Computed values

crystal & symmetry & case & theory & remark & result & experimental value \\
\hline
body-centered cubic potassium & - & 1 GPa & DFT-PBE & - & volume 60.8 Å³ per atom & K (Im-3m) at ambient pressure: volume 71.77 Å³/atom (66 K, diffraction) \\
Pt$_3$NiAl$_4$ & R3 & +1% axial strain in the [1$\bar{1}$00] direction & DFT-PBEsol & - & volume 13.9 Å³ per atom & - \\
HfZr$_3$S$_8$ & - & atomically thin sheet & DFT-PBE & - & lattice constant a 7.355 Å; mean distance to the nearest neighbour 2.563 Å; height between the outermost atoms 2.899 Å & - \\
SrFCl & P6$_3$/mmc & using the SrFBr cell parameters & hybrid DFT (HSE06) & - & theoretical band gap 6.86 eV & - \\
Ga$_4$Al$_2$P$_3$Sb$_3$ & Pm & using the Ga$_4$Al$_2$P$_3$As$_3$ cell parameters & SCAN & doubtful: the gap is so narrow that the bands may be crossed or inverted & theoretical smallest direct gap 0.099 eV & - \\
PtS & P63/mmc & - & TPSS & - & density of states within about 0.2 eV of the Fermi level 0.543 states/eV per atom & - \\
GaB2N2P & P3m1 & at 8 GPa & GLLB-SC & doubtful & electron effective mass 0.33 electron masses & - \\
HgPbO$_3$ & R32 & - & DFT-PBEsol & doubtful: it includes the strain energy of another functional's geometry & formation energy -0.67 eV per atom & - \\
TiHf$_2$TaSi$_4$ & Pmmm & - & PET-OMat-S (machine-learned potential) & - & formation energy -0.40 eV per atom & - \\
AgSbBr$_4$ & P3m1 & - & hybrid DFT (HSE06) & - & theoretical band gap 1.92 eV & - \\
AuNaTe$_4$ & P2/c & - & DFT (r2SCAN) & - & hole mass (harmonic mean over directions) 0.567 m_e & - \\
Cd$_2$ZnSSe$_2$ & I$\bar{4}$m2 & - & PBE0 & - & theoretical band gap 2.43 eV & - \\
4H-silicon carbide & - & (11$\bar{2}$0) biaxial strain, ε = -0.8% & DFT-PBEsol & doubtful: the result may have an error that comes from the set-up or the analysis & electron effective mass 0.34 electron masses & unstrained SiC (4H, P63mc): electron mass 0.4 m_e (per valley with 3 valleys, used for Richardson constant on (0001)) \\
cubic BTO & - & (001) biaxial strain, ε = +3% & rigid-ion Morse (force field) & - & volume 13.2 Å³ per atom & unstrained BaTiO3 (Pm-3m): volume 12.89 Å³/atom (diffraction) \\
Zr5TiN6 & Pmmm & - & DFT-PBEsol & - & density of states within about 0.4 eV of the Fermi level 0.346 states/eV per atom & - \\
Be$_3$ZnO$_3$Se & Pm & -0.75% axial strain in the [100] direction & DFT-PBE & - & volume 11.2 Å³ per atom & - \\
InGa$_3$P$_3$Sb & Pmm2 & +2.4% [100] uniaxial strain, lateral dimensions fixed & PET-OMat-S (machine-learned potential) & - & energy relative to the unstrained cell 3.724 meV/atom; uniaxial stress, positive in tension 2.028 GPa & - \\
Co$_3$NiSi$_4$ & R3 & -4.5% axial strain in the [1$\bar{1}$00] direction & MACE-MPA-0 (machine-learned potential) & - & energy relative to the unstrained cell 21.82 meV/atom; uniaxial stress, positive in tension -14.39 GPa & - \\
Cd$_2$Ge$_2$S$_3$Te & Pmmm & - & DFT-PBEsol & - & theoretical band gap 0.00 eV & - \\
MgRhGe3 & I4mm & - & PET-OMat-S (machine-learned potential) & - & bulk modulus 82 GPa & - \\
GeSSe & - & sheet, -1.6% biaxial strain in its plane & DFT-PBEsol & - & mean distance to the nearest neighbour 2.445 Å; height between the outermost atoms 2.938 Å; shortest distance from S to its first shell of neighbours 2.410 Å; longest distance from S to its first shell of neighbours 2.410 Å & - \\
Al₂GaInO₆ & R3, #146 & -1.2% biaxial strain in the (0001) plane & DFT-PBE & - & electron effective mass 0.30 electron masses & - \\
CoAuSi2As2 & R3m & - & SevenNet-l3i5 (machine-learned potential) & doubtful: it relaxed to a cell whose proportions differ from the given one's by over 8% & formation energy -0.15 eV per atom & - \\
RuNiAl$_2$ & P4/mmm & -1.5% [100] uniaxial strain, lateral dimensions fixed & PET-OMat-S (machine-learned potential) & without LO-TO splitting & highest zone-center phonon 382 cm⁻¹ & - \\
PtFeNiAl & F-43m & - & DFT-PBEsol & - & density of states within about 0.2 eV of the Fermi level 1.016 states/eV per atom; mean Fermi velocity 2.768 10⁵ m/s; spin polarisation near the Fermi level -57.32 %; largest spin moment on one atom 2.860 μB & - \\
Pd3Ni3GeSi2 & P-6 & -2% biaxial strain in the (0001) plane & WC & - & density of states within about 0.2 eV of the Fermi level 0.272 states/eV per atom; mean in-plane stress, positive in tension -3.670 GPa & - \\
barium disulfide (BaS$_2$) & C2/c & under +6.75% shear between [100] and [010] & AM05 & - & lowest optical phonon at the zone centre (negative if imaginary) 66.21 cm⁻¹ & - \\
GaAlO$_3$ & R32 & 2.5 GPa & DFT-PBE & - & volume 9.3 Å³ per atom & - \\
B1 magnesium oxide & - & (001) biaxial strain, ε = +0.8% & rigid-ion Morse (force field) & - & volume 9.6 Å³ per atom & unstrained MgO (Fm-3m): volume 9.34 Å³/atom (diffraction) \\
Ag2MnSnS4 & I-42m & -2% biaxial strain in the (001) plane & DFT-PBEsol & - & magnetic moment 0.62 μB per atom & - \\
monoclinic hafnia & P2$_1$/c & (010) biaxial strain, ε = -4.5% & GLLB-SC & - & electron effective mass 1.13 electron masses & - \\
YAlN$_2$ & P4/mmm & - & PET-MAD-S 1.6+D3(BJ) (machine-learned potential) & - & formation energy -1.31 eV per atom & - \\